Tl6TaNbSe8 (P-43m) by PBE → mixing energy relative to Tl$_{3}$NbSe$_{4}$ and Tl$_{3}$TaSe$_{4}$ in the I$\bar{4}$3m structure 0.031 meV atom⁻¹
Ga1 In1 S2 (P$\bar{6}$m2, No. 187), neutral gallium-on-indium antisite defect, 32-atom supercell, referenced to the pure elements by LDA (remark: doubtful: it includes the strain energy of another functional's geometry) → E$_{f}$ -0.19 eV
δ′-Ti2N (I41/amd), C substituting for N, 1 in 10 by PET-OMat-S (machine-learned potential) → substitutional energy 2.02 eV
MnAsO4 (Cmcm) by MACE-MPA-0 (machine-learned potential) → atomic volume 12.6 A^3/atom [experimental value: MnAsO4 (P21/c): volume 11.89 Å³/atom (293 K, diffraction)]
3C-germanium carbide, substitutional phosphorus impurity at the carbon site, doped with 25% phosphorus by HSEsol → theoretical E$_{gap}$ (HOMO-LUMO) 0.000 eV
Ni3 Pt1 Si4 (Pm, No. 6), neutral platinum-on-nickel antisite defect (site 3 of 3), supercell of 32 atoms by PBE → near-Fermi-level density of states (DOS, window half-width ≈ 0.4 eV) 0.273 states/eV per atom
Ga1 Sb3 Se4 Te2, two-dimensional structure by PBE (remark: doubtful) → ionization potential 5.06 eV
Cd2 Se1 Te1(11$\bar{2}$0) surface (P3m1, No. 156), 8.9 Å slab by PBE → ionization potential 5.53 eV
Br5 Cd3 Cl1 (Cm, No. 8) by PBEsol+D3(BJ) (remark: doubtful: it includes the strain energy of another functional's geometry) → mixing energy relative to CdCl$_{2}$ and CdBr$_{2}$ in the R$\bar{3}$m structure 1.865 meV atom⁻¹
Ge2 Ni1 Pd1 (Pmn2$_{1}$, No. 31) by PBEsol → near-Fermi-level density of states (DOS, window half-width ≈ 0.2 eV) 0.307 states/eV per atom
demicheleite-(I) (bismuth sulfide iodide) (Pnma, No. 62), (010) surface, 4.2 Å slab by r2SCAN → electron affinity χ 4.03 eV [experimental value: BiSI (Pnma): electron affinity 4.3 eV (film, nanostructure, UPS ionisation energy minus optical gap)]
As1 Fe2 Ni2 P1(11$\bar{2}$0) surface (R$\bar{3}$m, No. 166), 5.6 Å slab by PET-OMat-S (machine-learned potential) → surface energy σ 1.37 J/m^2
anatase-type SnO2 (I41/amd) by PBEsol → lattice parameter a 4.015 Å, c 10.26 Å, density ρ 6.051 g/cc, average nearest-neighbor distance ⟨d$_{NN}$⟩ 2.065 Å, shortest interatomic contact 2.065 Å [experimental value: SnO2 (P42/mnm): density 6.95 g/cm³ (298 K)]
Hf2TaC3 (Immm), neutral C vacancy (site 2 of 2), 30-atom cell by r2SCAN → average outward breathing displacement of the defect's nearest neighbours 0.088 Å, displacement d$_{max}$ of the most displaced host atom 0.156 Å
Al2 Ga3 In1 P6 (Cm, No. 8) by PBE (remark: doubtful) → conduction-band effective mass 0.24 m_0
Hf3TiS8 (P-3m1), sheet, 2 layers by PET-OMAD-S+D3(BJ) (machine-learned potential) → cleavage energy E$_{cl}$ 0.73 J/m^2
Br1 In2 P1(100) surface (Pmn2$_{1}$, No. 31), 8.3 Å slab by PBEsol → ionization potential 4.97 eV
Co1 Fe2 Ni2(110) surface (I4/mmm, No. 139), 3.5 Å slab by PBEsol → electron work function 4.82 eV
Cd2 S3 Se2 Zn3 (Cm, No. 8) by LDA → theoretical maximum gap around the Fermi energy 0.480 eV, theoretical E$_{gap}$ (HOMO-LUMO) 0.480 eV
Cu2O (Pn-3m), neutral Cu vacancy, 24-atom cell by PBE → theoretical maximum gap around the Fermi energy 0.659 eV, theoretical E$_{gap}$ (HOMO-LUMO) 0.000 eV [experimental value: undoped Cu2O (cuprite, Pn-3m): band gap 2.06 eV]
CrFe2 (P-3m1), (10-10) surface, 13.7 Å film by r2SCAN (remark: doubtful: it includes the strain energy of another functional's geometry) → surface energy σ 3.07 J/m^2
hexagonal Pd$_{2}$Ge by PBEsol → atomic volume 14.7 A^3/atom
tungsten mononitride (WN) (P6$_{3}$mc, No. 186), (10$\bar{1}$0) surface, 10.0 Å slab by r2SCAN (remark: doubtful: the cells may differ in a second way, such as a distortion that only some of them made, so their differences needn't come from the stated change) → average nearest-neighbor distance ⟨d$_{NN}$⟩ 1.988 Å, film thickness (nucleus to nucleus) 8.731 Å, shortest interatomic contact 1.953 Å
ε-Ag$_{3}$Sn(100) surface (Pmmn, No. 59), 4.8 Å slab by r2SCAN → surface energy σ 0.70 J/m^2
H2P2ZrO6 (P-3m1), sheet, 2 layers by HSE06@PBE → theoretical minimum vertical band gap 6.397 eV
Mo1 S1 Te3 W1 (P$\bar{3}$m1, No. 164), substitutional bismuth impurity at the tellurium site (site 1 of 3), site fraction 1/18 by rev-vdW-DF2 → substitutional energy 1.36 eV
C14 HfAl$_{2}$(10$\bar{1}$0) surface (P6$_{3}$/mmc, No. 194), 13.5 Å slab by LDA (remark: doubtful: it includes the strain energy of another functional's geometry) → surface energy σ 1.93 J/m^2
As2 Ga2 In3 P3 (R3m, No. 160) by PET-OMat-S (machine-learned potential) → bulk modulus K 58 GPa
antifluorite lithium selenide(111) surface (Fm$\bar{3}$m, No. 225), 10.3 Å slab by r2SCAN → ionization potential 4.81 eV
S4 Se4 Ta1 W3 (P3m1, No. 156), neutral sulfur-on-tungsten antisite defect (site 3 of 3), 36-atom supercell, referenced to the pure elements by PET-OMat-S (machine-learned potential) (remark: doubtful: it includes the strain energy of another functional's geometry) → E$_{f}$ 4.93 eV
hcp palladium(10$\bar{1}$0) surface (P6$_{3}$/mmc, No. 194), 9.6 Å slab by r2SCAN → electron work function 5.17 eV [experimental value: Pd (Fm-3m): work function 5 eV (polycrystal, preferred literature value)]
Pd1 Pt1 S2 (Pmmm, No. 47) by PBEsol → theoretical E$_{gap}$ (HOMO-LUMO) 0.000 eV